Computed values

According to r2SCAN, rhombohedral AuAgLa2 in R3m, #160 has a density of states within about 0.2 eV of the Fermi energy of 1.270 states/eV per atom, an average Fermi velocity of 1.924 10⁵ m/s, a direction-averaged ωp of 2.522 eV, a basal-plane Drude plasma energy ħω_p of 2.658 eV, a c-axis Drude plasma frequency of 2.225 eV and a direction-averaged resistivity scaling figure of merit (ρ0λ) of 17.00 10⁻¹⁶ Ω m².
According to PBEsol, rhombohedral AlGa3PAs3 in R3m, #160 (+2.4% biaxial (11-20) strain at constant perpendicular cell length) has a minimum optical phonon frequency ω_min at the Γ point (imaginary modes negative) of 50.53 cm^-1.
At the LDA level, hexagonal CuScSi in P63/mmc, #194 shows a minimum optical phonon frequency ω_min at the Γ point (imaginary modes negative) of -172.1 cm^-1.
According to PBEsol, Ta2WAl9 in Fmmm has a Debye temperature ΘD from the average sound velocity of 498.5 K.
At the SevenNet-l3i5 (machine-learned potential) level, orthorhombic ZnPd5 in Cmmm, #65 shows an average volume per atom of 15.2 Å³ per atom.
At the CHGNet 0.3.0 (machine-learned potential) level, ZrTe in P-6m2 (-1.5% uniaxial strain along [11-20]) (remark: doubtful: it relaxed to a cell whose proportions differ from the given one's by over 8%) shows an average volume per atom of 24.2 Å³ per atom. In experiments on unstrained ZrTe (P-6m2), the volume is 23.68 Å³/atom (diffraction).
At the r2SCAN level, monoclinic AgY2NaSe4 in P2/m, #10 (remark: without LO-TO splitting) shows a highest phonon wavenumber at q = 0 (without LO–TO splitting) of 219 cm^-1.
According to TPSS, BeSnPAs in I212121 (remark: doubtful: it includes the strain energy of another functional's geometry) has a heat of formation of -0.21 eV/atom.
According to PBEsol, tetragonal InAlN2 in P-4m2, #115 has a frequency of the highest optical mode at Γ in the computed cell of 646.8 cm^-1 and a formation energy referenced to the F-43m phases of AlN and InN of 52.69 meV atom⁻¹.
At the HSE06 level, HfRuRhIn in F-43m shows an average volume per atom of 16.4 Å³ per atom.
At the LC-ωPBE level, Li2SiSSe2 in Imm2 (on the lattice of Li2GeSSe2) shows a theoretical electronic band gap of 6.27 eV.
According to PBEsol, triclinic W4Ti in P-1, #2 has an average volume per atom of 15.6 Å³ per atom.
At the PBEsol level, monoclinic Hg2Pb3Se3Te2 in Cm, #8 (constrained to the Cd3Hg2Se3Te2 lattice) shows a theoretical electronic band gap of 0.72 eV.
According to r2SCAN, tetragonal LaPtGe2Sn in I4mm, #107 has a heat of formation of -0.73 eV/atom.
At the r2SCAN level, hexagonal Sn2Se in P63/mmc, #194 shows a D_calc of 6.605 g/cm³, a mean NN distance of 2.957 Å, a cell parameter a of 3.770 Å, a c of 12.93 Å and an average distance from the Sn site to its 3 nearest neighbors of 2.957 Å.
At the PET-OMat-S (machine-learned potential) level, tetragonal ZnGa3Ir4 in P4/mmm, #123 shows a K0 of 210 GPa.